Simulation summary

Formula	Symmetry	System	Theory	Result	experimental value
tetragonal caesium superoxide	-	-	SCAN	theoretical energy band gap 0.39 eV	-
B1 titanium(IV) carbide	-	-	PBEsol	effective isotropic shear modulus μ 190 GPa; E (polycrystalline average) 461 GPa; isotropic Poisson ratio ν 0.214; elastic tensor component C11 559 GPa; elastic tensor component C12 123 GPa; elastic tensor component C13 123 GPa	shear modulus = 186 GPa (face centered cubic), Young's modulus = 460 GPa (293 K), Poisson's ratio = 0.19 (ceramic, 298 K, hot-pressed, pulse echo overlap), C11 = 524.5 GPa (single crystal, 298 K), C12 = 113 GPa (cubic, single crystal, 298 K)
Sc2Co	I4/mcm, tetragonal	-	PET-OMat (a learned potential that was trained on PBE), at its own relaxed structure and not DFT's	heat of formation -0.26 eV/atom	formation enthalpy = -80.09 kJ/mol (powder, direct synthesis calorimetry)
rubidium tetrachloroaurate(III)	C2/c, monoclinic	-	revPBE	heat of formation -0.94 eV/atom	formation enthalpy = -614 kJ/mol (isoperibol solution calorimetry)
orthorhombic plumbous chloride	-	-	HSE06	V/N 27.7 Å³/atom	volume = 25.91 Å³/atom (diffraction)
vacancy-ordered double perovskite cesium hexabromostannate(IV)	Fm-3m, cubic	-	rev-vdW-DF2	heat of formation -1.30 eV/atom	-
K3SmGa3B12S12I	P6322, hexagonal	-	rVV10	V/N 21.1 Å³/atom	volume = 21.05 Å³/atom (293 K, diffraction)
AlB2-type manganese diboride	-	-	vdW-DF2	Mn spin moment 2.32 Bohr magnetons	ordered moment = 2.6 μB (powder, for Mn, neutron diffraction)
2H-molybdenum(IV) selenide	-	based on the r²SCAN-rVV10 crystal structure	QSGW	theoretical energy band gap 1.42 eV	band gap = 1.1 eV (n-type)
rocksalt uranium(III) nitride	-	-	vdW-DF3-opt2	net magnetization 0.63 μB per atom	-
K2Au2SnS4	P-1, triclinic	-	r²SCAN0	lattice parameter a 7.390 Å; unit-cell parameter b 8.245 Å; c-axis lattice parameter 9.220 Å; interaxial angle alpha 71.95 deg; unit cell parameter beta 82.11 deg; lattice angle γ 68.28 deg	-
infinite-layer LaNiO2	-	-	PBE0	elastic tensor component C33 272 GPa; elastic tensor component C44 37.7 GPa; elastic tensor component C66 91.8 GPa	-